DFT results

| compound | space group | system | method | remark | result | experimental value |
|---|---|---|---|---|---|---|
| Ba2FePbS6 | P4/mmm | - | HSEsol | - | largest spin moment on one atom 3.547 μB | - |
| AlGa₂N₃ | C222 | - | PBEsol | - | calculated band gap 2.5 eV | AlGa2N3 (alloy, P63mc): band gap 4.09 eV (film, photoluminescence peak) |
| F₆FeGaIn | C2 | +−+− spin arrangement | PBEsol+U | - | largest spin moment on one atom 3.458 μB; energy relative to the parallel start -0.131 meV per Fe atom | - |
| CrO₂S₃Sb₂ | I4/mmm | antiferromagnetic order between adjacent (001) planes | HSE06 | doubtful: it includes the strain energy of another functional's geometry | energy relative to the ferromagnetic start 8.55 meV per Cr atom | - |
| GeIr₆Sn | P4₂/mcm | - | LDA | doubtful: it includes the strain energy of another functional's geometry | energy relative to the I-42m order 14.90 meV/atom | - |
| CdRhTe | F4̄3m | - | r²SCAN | - | lowest optical phonon at the zone centre (negative if imaginary) 114.3 cm⁻¹ | - |
| InScGe2O7 | C2 | - | r²SCAN | - | hole mass (harmonic mean over directions) 1.606 m_e; shear modulus (Hill average) 55.43 GPa; Young's modulus (Hill average) 148.1 GPa; Poisson's ratio (Hill average) 0.336; longitudinal speed of sound in a polycrystal 6.754 km/s | - |
| PPb | P3̄m1 | - | rev-vdW-DF2 | - | density 8.086 g/cm³; mean distance to the nearest neighbour 2.801 Å; lattice constant a 3.395 Å; lattice constant c 9.801 Å; mean distance from the Pb site to its 4 nearest neighbours 3.289 Å | - |
| CMo₂N₃Nb₂ | P3m1 | pressurized to 4.5 GPa | r²SCAN | - | change in volume -1.333 % | - |
| Ca4Al2Ge2AsP | Pm | - | r²SCAN | - | mean distance from the Ca site to its first shell of neighbours 3.062 Å | - |
| Co4Ni3 | Cm | - | PBEsol | - | density of states within about 0.2 eV of the Fermi level 1.066 states/eV per atom; spin polarisation near the Fermi level -71.92 %; largest spin moment on one atom 1.650 μB | - |
| HfCoNiSi3 | R3m | +1.5% biaxial strain in the (0001) plane | PBEsol+DMFT | - | largest lasting moment of a d shell in the paramagnet 0.052 μB; largest instantaneous moment of a d shell 1.326 μB; mass enhancement of the quasiparticles 1.073 | - |
| Br₆GaTi | R3̄ | - | HSE06 | doubtful: it includes the strain energy of another functional's geometry | formation energy -1.0 eV/atom | - |
| C₂₄H₁₆ | P2₁ | - | rVV10 | - | volume 9 Å³/atom | volume 9.31 Å³/atom (293 K, diffraction) |
| SbSe₂ | C2/m | +3% (001) biaxial strain | r2SCAN50 | - | calculated smallest direct gap 3.545 eV | - |
| rhombohedral AlBiO₃ | - | +2% biaxial strain parallel to (101̄0), zero out-of-plane strain | HSE06 | - | calculated smallest direct gap 4.247 eV; hole mass (harmonic mean over directions) 2.644 m_e; mean in-plane stress, positive in tension 5.016 GPa | - |
| 1T-Te₂Ti | - | uniaxially strained by +1% along [112̄0], zero transverse strain | HISS | - | density of states within about 0.2 eV of the Fermi level 0.234 states/eV per atom; mean Fermi velocity 4.404 10⁵ m/s | - |
| Al₂V | I4/mmm | - | r2SCAN+D3(BJ) | not the ground state | density of states within about 0.2 eV of the Fermi level 0.670 states/eV per atom; mean Fermi velocity 3.390 10⁵ m/s; spin polarisation near the Fermi level 25.39 %; largest spin moment on one atom 0.804 μB | - |
| C₃H₆N₁₀O₃ | P1 | pressurized to 6 GPa | HSE06+D3(BJ) | - | calculated smallest direct gap 2.518 eV; hole mass (harmonic mean over directions) 1.586 m_e | - |
| Ca2Au2AsSb | P3m1 | - | TM | - | density of states within about 0.2 eV of the Fermi level 0.057 states/eV per atom | - |
| In2Ga2Al3Sb7 | R3m | - | PET-MAD-S 1.6 (machine-learned potential) | - | bulk modulus 47 GPa | - |
| V2Cr2Al5 | Immm | +2% biaxial strain in the (001) plane, other dimensions held | rVV10 | - | density of states within about 0.2 eV of the Fermi level 0.845 states/eV per atom; spin polarisation near the Fermi level -1.96 %; largest spin moment on one atom 1.444 μB; energy relative to the unstrained cell 10.75 meV/atom; mean in-plane stress, positive in tension 5.635 GPa | - |
| Co₇Nb₂ | C2/m | - | MACE-MPA-0 (machine-learned potential) | - | bulk modulus 236 GPa | - |
| Ag₂Cl₆LaNa | R3 | pressurized to 6 GPa | r2SCAN+rVV10 | - | mean electron effective mass 0.51 m_e | - |